First-principles data

Task: estimate the r2SCAN result for F6 Mg1 Pt1 (R-3).
Answer: V/N 12.3 Å3/atom

Q: What does r2SCAN give for Ga1 Ir2 Pt3 (C2/m)?
A: The V/N is 14.8 Å3/atom.

Experiment gives CdSO4 (Pmn21) a volume of 12.12 Å³/atom (diffraction).
Q: What does r2SCAN give for alpha-cadmium(II) sulfate?
A: The V/N is 12.2 Å3/atom.

When Li4 Mo1 O5 (P-1) is measured, the volume is 8.91 Å³/atom (diffraction).
Q: What does PBEsol give for Li4 Mo1 O5 (C2/c)?
A: The V/N is 10.1 Å3/atom.

In experiments on HfSiSe (P4/nmm), the volume is 18.27 Å³/atom (diffraction).
Task: estimate the PBE result for hafnium silicon selenide (P4/nmm).
Answer: V/N 18.5 Å3/atom

In the lab, Ca3AsN (Pnma) shows a volume of 21.54 Å³/atom (diffraction).
Task: estimate the r2SCAN result for Ca3AsN (Pnma).
Answer: V/N 21.3 Å3/atom

Task: estimate the r2SCAN result for Au1 Mg1 Pt2 (P4/nmm).
Answer: V/N 15.9 Å3/atom

Task: estimate the r2SCAN result for Bi2 Ni1 Sm1 (I4/mmm).
Answer: V/N 24.8 Å3/atom

Q: What does r²SCAN+rVV10 give for Ca2 Eu1 Na2 (P-3m1)?
A: The V/N is 41.0 Å3/atom.

Q: What does PBEsol give for C3 Ga2 Ti4 (R-3m)?
A: The V/N is 12.5 Å3/atom.

Q: What does r²SCAN+rVV10 give for β-scandium oxide hydroxide?
A: The V/N is 9.4 Å3/atom.

Experimentally, CaSnO3 (Pnma) has a volume of 12.42 Å³/atom (diffraction).
Task: estimate the r²SCAN+rVV10 result for perovskite calcium metastannate.
Answer: V/N 12.3 Å3/atom